Simulation summary

Measurements on unstrained NaOH (P21/m) find a volume of 10.98 Å³/atom (diffraction).
Q: What does LDA give for sodium hydroxide (NaOH) (Pbcm) ((010) plane strained biaxially by -0.75%) (remark: doubtful: it relaxed to a cell whose proportions differ from the given one's by over 8%)?
A: The mean atomic volume is 8.6 Å³ per atom.

Task: estimate the GGA-PBEsol result for InGaAlAs3 (Cm) (+1% [001] uniaxial strain, lateral dimensions fixed).
Answer: average distance from each atom to its closest neighbor 2.488 Å, shortest center-to-vertex distance in the As coordination polyhedron 2.457 Å and maximum distance from As to its first-shell neighbors 2.645 Å